Computed values

Calculations on a Pb substitutional on Ca (next to 2 Se and 4 Te) in Ca4Te3Se in Pm-3m (1 in 16) with PBEsol yield a cell length a of 6.213 Å, a doped-site bond distance d_avg, averaged over the 6 nearest neighbours of 3.148 Å and a relative variation of the volume per atom of 0.726 %.
Calculations on a Cd substitutional on Al (3-fold site) in nickel trialuminide (NiAl3) in R-3m (16.7% Cd) with PBE yield a cell length a of 2.892 Å, a c lattice constant of 25.47 Å, a doped-site bond distance d_avg, averaged over the 3 nearest neighbours of 2.762 Å and a relative variation of the volume per atom of 5.511 %.
With PBE, we obtain for rhombohedral iron(III) fluoride (under +1.5% of biaxial strain in the (0001) plane) a cell length a of 5.500 Å and a c lattice constant of 13.42 Å. Measurements on unstrained FeF3 (VF3 type, R-3c) find a = 5.21, c = 13.32 Å.
Calculations on CsCl-type ZrOs with PBE yield a cell length a of 3.282 Å, a density of 13.22 g/cc, an average nearest-neighbour interatomic distance of 2.842 Å and a minimum interatomic distance of 2.842 Å. In experiments on it, a = 3.263 Å (diffraction).
Calculations on a C substitutional on B in dinickel boride (Ni2B) in I4/mcm (1 in 8) with PBEsol yield a cell length a of 4.898 Å, a c lattice constant of 4.240 Å, a doped-site bond distance d_avg, averaged over the 10 nearest neighbours of 2.107 Å and a relative variation of the volume per atom of -0.162 %.
Calculations on a Ga substitutional on Mg in chalcopyrite MgSnAs2 in I-42d (12.5% Ga) with PBE yield a cell length a of 6.152 Å, a c lattice constant of 12.08 Å, a doped-site bond distance d_avg, averaged over the 4 nearest neighbours of 2.541 Å and a relative variation of the volume per atom of -0.019 %.
Calculations on tetracalcium trialuminate (Ca4Al6O13) in I-43m with PBE yield a cell length a of 8.874 Å. Experiment gives it a = 8.821 Å (powder diffraction).
With r2SCAN, we obtain for GeSiO4 in C2 a cell length a of 8.972 Å, a unit cell dimension b of 5.000 Å, a c lattice constant of 8.934 Å, a density of 2.944 g/cc, an average nearest-neighbour interatomic distance of 1.668 Å and a β angle of the conventional unit cell of 112.0 °.
With PBE, we obtain for B substituting for Be in BeGeAs2 in R3m (1 in 7) a cell length a of 3.850 Å, a c lattice constant of 18.91 Å, a doped-site bond distance d_avg, averaged over the 4 nearest neighbours of 2.161 Å and a relative variation of the volume per atom of -0.871 %.
Calculations on O substituting for N in B2PN in P-4m2 (1 in 8) with r2SCAN yield a cell length a of 2.957 Å, a c lattice constant of 4.100 Å, a doped-site bond distance d_avg, averaged over the 4 nearest neighbours of 2.037 Å and a relative variation of the volume per atom of 2.933 %.
Calculations on Li3Cu2O4 in C2/m with PBEsol yield a cell length a of 9.913 Å, a unit cell dimension b of 2.764 Å and a c lattice constant of 7.164 Å. In experiments on Li3Cu2O4 (C2/m), a = 9.946, b = 2.778, c = 7.26 Å (powder, diffraction, on the paper's own axes).
With PBEsol, we obtain for Hf2ZrC3 in P-3m1 a cell length a of 3.272 Å, a c lattice constant of 8.014 Å, a density of 10.82 g/cc, an average nearest-neighbour interatomic distance of 2.310 Å and a minimum interatomic distance of 2.305 Å.
With PBE, we obtain for SnCdSeTe in R3m a cell length a of 4.323 Å and a c lattice constant of 20.90 Å.
With PBEsol, we obtain for CdHg3Se4 in P-42m (under -0.5% of biaxial strain in the (001) plane) a cell length a of 6.102 Å and a c lattice constant of 6.167 Å.
With PBE, we obtain for CdHgTe2 in R3m a cell length a of 4.697 Å, a c lattice constant of 22.96 Å, a density of 6.451 g/cc, an average nearest-neighbour interatomic distance of 2.872 Å and a minimum interatomic distance of 2.870 Å.
Calculations on Al substituting for Cd in MgCd in Pmma (1 in 16) with PBE (remark: doubtful: the k-mesh, or the interpolation on it, may be too coarse) yield a cell length a of 5.021 Å, a unit cell dimension b of 3.249 Å and a c lattice constant of 5.255 Å.